Calculated properties

Calculations on SrMgH4 (Cmc21) (at 2 GPa) with PBE (remark: without LO-TO splitting) yield a top zone-centre optical mode of 1437 1/cm.
Calculations on calcium strontium titanium oxide (CaSrTi2O6) (Amm2) with PBEsol yield a wavenumber of the lowest-lying optical phonon at the Brillouin zone centre (negative if imaginary) of -40.19 1/cm.
With PBE, we obtain for carobbiite (potassium fluoride) an average volume per atom of 19.9 Å^3/atom. Experiment gives KF (Fm-3m) a volume of 19.11 Å³/atom (diffraction).
With PBE, we obtain for ordered Hf0.5Zr0.5 (P-6m2) a mean density of states in a window of roughly ±0.2 eV centred on EF of 0.891 states/eV per atom and an average electron speed at the Fermi level of 3.087 10⁵ m/s.